Calculated properties

With DFT (r2SCAN), we obtain for CaMnHf2Se6 (R3) a theoretical least direct gap of 1.90 eV.

With hybrid DFT (HSE06), we obtain for monoclinic ordered Cs0.25Na1.75S5 (P2_1/c) a theoretical least direct gap of 2.85 eV, a density of 2.15 g/cm³ and an energy above competing phases of 7 meV/atom.

With r²SCAN+U, we obtain for rhombohedral InAl2GeO6 (R-3) a theoretical least direct gap of 3.93 eV.

With hybrid DFT (HSE06), we obtain for cubic Y2MgO4 (Fd-3m) a theoretical least direct gap of 5.44 eV and a theoretical band gap with spin-orbit coupling of 5.42 eV.

Calculations on orthorhombic Na2HfS3 (Fddd) with r²SCANh yield a theoretical least direct gap of 3.04 eV, a density of 4.32 g/cm³ and an energy above competing phases of 6 meV/atom.

With hybrid DFT (HSE06), we obtain for Cu3TaSe3S (R3m) a theoretical least direct gap of 3.10 eV and a theoretical band gap with spin-orbit coupling of 2.47 eV.

Calculations on monoclinic TiTaF7 (C2/m) with r²SCAN+U+rVV10 yield a theoretical least direct gap of 1.43 eV.

With hybrid DFT (HSE06), we obtain for triclinic YOsO4 (P-1) a theoretical least direct gap of 2.22 eV, a density of 7.85 g/cm³ and an energy above competing phases of -33 meV/atom.

With hybrid DFT (HSE06), we obtain for tetragonal CrWO4 (I4_1md) a theoretical least direct gap of 1.37 eV, a density of 7.84 g/cm³ and an energy above competing phases of 66 meV/atom.

When Mg3P2 (Ia-3) is measured, the band gap is 1.6 eV (approximate value). With r²SCAN+rVV10, we obtain for tetragonal Mg3P2 (P4_2/nmc) a theoretical least direct gap of 1.78 eV.

With hybrid DFT (HSE06), we obtain for cubic CsFeO2 (P2_13) a theoretical least direct gap of 4.91 eV, a density of 4.84 g/cm³ and an energy above competing phases of -119 meV/atom.

In experiments on V2O5 (Pmmn), the smallest direct gap is 2.3 eV (powder, diffuse reflectance). Calculations on tetragonal V2O5 (P4/nmm) with hybrid DFT (HSE06) yield a theoretical least direct gap of 2.20 eV.